[GGA-PBEsol] Ti2MoAl in Fm-3m, #225: lattice constant a = 6.290 angstrom, mass density = 5.837 g cm⁻³, average nearest-neighbor distance = 2.724 angstrom, shortest interatomic distance = 2.724 angstrom
[GGA-PBE] In3GaAs2Sb2 in P-4m2: lattice constant a = 4.464 angstrom, unit-cell parameter c = 12.61 angstrom
[GGA-PBEsol] HfSnSi2O8 in I-4m2, Ga substituting for Si (site 1 of 2), 1 in 6: lattice constant a = 6.541 angstrom, unit-cell parameter c = 6.120 angstrom, avg. dopant–NN distance (4 neighbors) = 1.808 angstrom, atomic volume change ΔΩ/Ω0 = 1.749 %
[GGA-PBE] HfNbSi2O8 in I-4m2, #119, Al(Si) (site 1 of 2), 1-in-6 replacement: lattice constant a = 6.600 angstrom, unit-cell parameter c = 6.011 angstrom, avg. dopant–NN distance (4 neighbors) = 1.739 angstrom, atomic volume change ΔΩ/Ω0 = 0.053 %
[GGA-PBE] Y2CoGa8 in P4/mmm, #123: lattice constant a = 4.245 angstrom, unit-cell parameter c = 11.15 angstrom; vs expt.: a = 4.226, c = 11.04 Å (Ho2CoGa8 type)
[r2SCAN meta-GGA] ZrTa5C6 in P-3m1, #164: lattice constant a = 3.185 angstrom, unit-cell parameter c = 15.61 angstrom
[GGA-PBE] YSc2InN4 in I4/mmm, #139: lattice constant a = 4.692 angstrom, unit-cell parameter c = 9.304 angstrom
[GGA-PBE] Ag5Cu2Al5 in P3m1, #156, Pb(Ag) (next to 6 Ag and 6 Al), dopant: Pb, 20%: lattice constant a = 2.983 angstrom, unit-cell parameter c = 27.70 angstrom, avg. dopant–NN distance (12 neighbors) = 3.396 angstrom, atomic volume change ΔΩ/Ω0 = 9.696 %
[PBE+D3(BJ)] In3GaSe2S2 in P3m1, #156, Ge(In) (next to 1 Ga and 3 S), dopant: Ge, 16.7%: lattice constant a = 3.896 angstrom, unit-cell parameter c = 15.99 angstrom, avg. dopant–NN distance (4 neighbors) = 2.429 angstrom, atomic volume change ΔΩ/Ω0 = -0.810 %
[GGA-PBEsol] ordered W0.25Mo0.75 in P2/m, #10: lattice constant a = 2.715 angstrom, lattice parameter b = 4.443 angstrom, unit-cell parameter c = 5.204 angstrom, mass density = 12.67 g cm⁻³, average nearest-neighbor distance = 2.713 angstrom, average distance from Mo to its 8 nearest neighbors = 2.717 angstrom
[PBE+D3(BJ)] beta-HfNCl, C(N), biaxially strained by +1.6% in the ordered crystal's own (0001) plane, 1 out of 8: lattice constant a = 3.631 angstrom, unit-cell parameter c = 27.44 angstrom, avg. dopant–NN distance (4 neighbors) = 2.185 angstrom, atomic volume change ΔΩ/Ω0 = 0.350 %
[rev-vdW-DF2] orthorhombic GeS in Pnma, #62: lattice constant a = 10.55 angstrom, lattice parameter b = 3.669 angstrom, unit-cell parameter c = 4.304 angstrom, mass density = 4.175 g cm⁻³, average nearest-neighbor distance = 2.455 angstrom, avg. interlayer spacing = 5.274 angstrom; vs expt.: a = 10.481, b = 3.646, c = 4.299 Å (diffraction, on the paper's own axes), density 4.2 g/cm³ (orthorhombic, B16 type)